First-principles data

formula & space group & system & method & remark & result & lab value \\
\hline
monoclinic Ga$_3$BP$_2$Sb$_2$ & Cm & - & hybrid DFT (HSE06) & doubtful: it includes the strain energy of another functional's geometry & E$_f$ -0.15 eV per atom & - \\
tetragonal FePd$_8$ & I4/mmm & - & SevenNet-0 (machine-learned potential) & - & single-crystal elastic constant C44 75.46 GPa; isotropic Poisson ratio (VRH) 0.375; polycrystalline longitudinal sound velocity 4.406 km/s; transverse sound velocity v$_t$ of the polycrystalline aggregate 1.968 km/s; θ$_D$^el 267.2 K & - \\
tetragonal AgAlSiO$_4$ & I$\bar{4}$ & - & DFT (r2SCAN) & - & E$_f$ -2.48 eV per atom & - \\
monoclinic Sc$_3$CuPd & P2/m & - & SCAN & doubtful: it includes the strain energy of another functional's geometry & E$_f$ -0.48 eV per atom & - \\
orthorhombic Ti$_2$MoGe$_2$Si$_4$ & C222 & - & DFT (r2SCAN) & - & cell volume per atom 14.3 Å³ per atom & - \\
UReB3 & P63/mmc & +2.4% uniaxial strain along [11-20] & WC & - & DOS near E$_F$ (about ±0.2 eV) 0.749 states/eV per atom & - \\
orthorhombic TiCoRhSi & Cmmm & +2% biaxial strain in (001), no Poisson relaxation & PET-OMat-S (machine-learned potential) & - & total energy per atom referenced to zero strain 14.73 meV per atom; mean in-plane normal stress in the tension-positive convention 8.763 GPa & - \\
orthorhombic Hf$_2$TiO$_5$ & Cmc2$_1$ & pressure: 8 GPa & DFT (r2SCAN) & doubtful: the cell's symmetry or starting geometry may have kept it from a lower structure & cell volume per atom 12.7 Å³ per atom & - \\
rhombohedral AgNCO & R3m & - & DFT-PBEsol & - & static dielectric constant κ 6.6 & - \\
trigonal ordered Cd$_{0.125}$Zn$_{0.875}$S$_{0.75}$Se$_{0.25}$ & P3m1 & - & MACE-MPA-0 (machine-learned potential) & - & cell volume per atom 21.8 Å³ per atom & - \\
orthorhombic Cr$_2$B & - & +3% uniaxial strain parallel to [100] & DFT (r2SCAN) & - & calculated band-gap energy 0.00 eV & unstrained Cr2B (Fddd): band gap = 0 eV (a metal, no gap) \\
orthorhombic ordered EuMg$_{0.5}$Zn$_{0.5}$Al$_3$ & C222 & +3% equibiaxial strain in (100) & hybrid DFT (HSE06) & - & magnetic moment per atom 1.42 μB/atom & - \\